Calculations on Nb2Ta3C5 [C2/m] with DFT-r2SCAN yield a volume per atom of 11.2 Å3/atom.
Calculations on Y2O2Se [P-3m1, trigonal] (uniaxial strain ∥ [0001]: -1%) with DFT-PBE yield an electron band mass of 0.65 m0.
Calculations on ZrCo6Ge3Si3 [P-6m2, hexagonal] ((0001) biaxial strain, ε = +1.6%) with DFT-PBEsol yield a calculated band gap of 0.00 eV.
With PBE+D3(BJ), we obtain for InGaAlSb3 [P3m1, trigonal] a calculated band gap of 0.00 eV.
Calculations on In8GeSiO16 [P-1, triclinic] (pressure: 2 GPa) with TPSS yield an electron band mass of 0.22 m0.
With PBE+D3, we obtain for wurtzite GaAs [P63mc] a volume per atom of 23.5 Å3/atom. Experimentally, GaAs (F-43m) has a volume of 22.59 Å³/atom (diffraction).
With DFT-r2SCAN, we obtain for WGeSi [Cmcm, orthorhombic] ((010) biaxial strain, ε = +1%) a volume per atom of 14.5 Å3/atom.
Calculations on AgCuS [Cmcm, orthorhombic] with PET-OMAD-S (machine-learned potential) yield a volume per atom of 17.6 Å3/atom. Experimentally, it has a volume of 18.00 Å³/atom (diffraction).